InAlAsSb in Pmm2, orthorhombic / DFT (PBE) / wavenumber of the lowest-lying optical phonon at the Brillouin zone centre (negative if imaginary) 58.61 cm^-1
RbBiO₂ in C2/c, monoclinic / DFT (PBE) / atomic volume 22.9 Å³/atom
MgPd3 in Pm-3m, on the lattice of MgPb3 / DFT (PBEsol) / elastic stiffness constant C11 -17.40 GPa / elastic stiffness constant C12 -20.38 GPa / elastic stiffness constant C44 -3.86 GPa
TaWC₂ in Pmm2, orthorhombic, ε_biax = +2% in the (001) plane / DFT (PBE) / mean density of states in a window of roughly ±0.2 eV centred on EF 0.642 states/eV per atom / average electron speed at the Fermi level 3.612 10⁵ m/s / energy relative to the unstrained structure 18.88 meV/atom / mean biaxial stress (tension positive) 13.40 GPa
Ge₃SiO₈ in R3̄, rhombohedral, ε_biax = -1.2% in the (0001) plane / r2SCAN+D3(BJ) / theoretical band gap 2.43 eV
tungsten monophosphide in P6̄m2, hexagonal / DFT (PBE) / mean density of states in a window of roughly ±0.2 eV centred on EF 0.395 states/eV per atom / average electron speed at the Fermi level 6.646 10⁵ m/s
rutile tungsten(IV) oxide / r2SCAN meta-GGA / atomic volume 11.0 Å³/atom [experiment: WO2 (P21/c): volume 11.09 Å³/atom (diffraction)]
Hg₂SeS in P4̄m2, tetragonal, ε_biax = -1.2% in the (100) plane / DFT-LDA / energy relative to the unstrained structure 1.960 meV/atom / mean biaxial stress (tension positive) -0.984 GPa
HfNbN₂ in P6̄m2, hexagonal / TPSS (remark: doubtful: it includes the strain energy of another functional's geometry) / formation enthalpy -1.42 eV per atom
AlB₃N₄ in Pmm2, orthorhombic, at p = 1.5 GPa / PBE+D3(BJ) / lattice parameter a 2.636 angstrom / unit-cell parameter b 6.150 angstrom / c 4.701 angstrom / theoretical density 2.516 g/cm^3 / average nearest-neighbor distance 1.498 angstrom / minimum distance from B to its nearest neighbors 1.365 angstrom
Cs₂NaBr₃ in P3̄m1, trigonal / HSE06@PBE / theoretical smallest valence-to-conduction band gap at the same k-point 5.207 eV
Li₂MnF₅ in C2/c, monoclinic, uniaxial strain ε = +2% along [010] / PBEsol+U (remark: not the ground state) / net magnetic moment μ 0.50 μ_B/atom